Calculated properties

- AgBC4N4 (space group P-43m): r²SCAN+rVV10 shear modulus 2 GPa, Young's modulus 6 GPa
- tetragonal In₂S₄Te (space group I4/m, tetragonal): HSEsol calculated band gap Eg 2.4 eV
- orthorhombic intermetallic SrMg₄Ni (space group Pmma, orthorhombic): r²SCAN, with independent particles k_film(193 nm) 1.27, Re(ñ) of the film at 193 nm 0.54
- monoclinic HgIn₄Te₃ (mercury indium telluride) (space group C2/m, monoclinic), (1 0 -1) surface: r²SCAN (remark: perhaps lowered by a distortion) surface formation energy 0.2 J/m2
- orthorhombic Sc₃Bi₂Se (scandium bismuth selenide) (space group Fddd, orthorhombic): r²SCAN formation energy from the elements -1.1 eV atom⁻¹
- RbPrTe4 (space group P4/nbm): r²SCAN volumetric mass density 5.41 g/cc, decomposition energy ΔEd (compound minus competing phases) -2 meV per atom
- Cr3B4 (space group Immm): r²SCAN, at 300 K with vibrations r2SCAN volume at 300 K including vibrational effects 8.30 Å^3/atom; vs experimental value: volume 8.20 Å³/atom (diffraction)
- orthorhombic intermetallic Pd₄GaSn (space group Pmn2₁, orthorhombic): r²SCAN transport spin polarization (negative if minority spins dominate) 0.00 %, minimum plasma energy ħω_p over all directions 3.27 eV, intraband plasma frequency maximised over crystal directions 4.59 eV, ρλ figure of merit 22.7 10⁻¹⁶ Ω m², resistivity–mean free path product along the most favorable axis 16.5 10⁻¹⁶ Ω m², resistivity × electron MFP, worst axis 29.0 10⁻¹⁶ Ω m²
- monoclinic AgCd₂InS₄ (silver cadmium indium sulfide) (space group Cm, monoclinic): HSE06 with spin-orbit coupling where it matters, at 300 K HSE06 hole DOS mass 1.77 mₑ
- cubic Pd₃Pb₂S₂ (palladium lead sulfide) (space group I2₁3, cubic): r²SCAN+rVV10 volumetric mass density 9.17 g/cc, decomposition energy ΔEd (compound minus competing phases) 11 meV per atom, cohesive energy of the solid 4.13 eV atom⁻¹, total density of states (TDOS) at EF 0.33 per eV per atom; vs experimental value: Pd3Pb2S2 (laflammeite, monoclinic): density 9.41 g/cm³ (natural mineral, calculated from X-ray cell)
- beta-cadmium diphosphide (space group P4₃2₁2, tetragonal): AMSET without the carriers' screening of phonons (r²SCAN's bands fitted to HSE06's, with spin-orbit coupling) relative contribution of polar optical phonons to hole scattering in the pure crystal at 600 K 91 %, AMSET peak σS² along the most favorable axis divided by σS² along the least favorable axis at equal p-type doping and 600 K 2.1, p-type PF_max (AMSET, best axis, 600 K) 30.5 μW/(cm K²), AMSET electrical conductivity at 600 K for a hole concentration of 10¹⁹ cm⁻³ 20 S/cm, hole mobility at p = 10¹⁹ cm⁻³ and 600 K (AMSET) 13 cm2/V·s
- tetragonal intermetallic Mn₄Co₃ (space group I4/mmm, tetragonal), double counting: fixed, bands: r2scan, kelvin: 600: r²SCAN+DMFT at 600 K with a fixed double counting, paramagnetic, with an assumed rate for phonons ρ(T = 600 K) calculated within DMFT 114.8 μΩ cm, paramagnetic DMFT Seebeck coefficient at 600 K 6 μV/K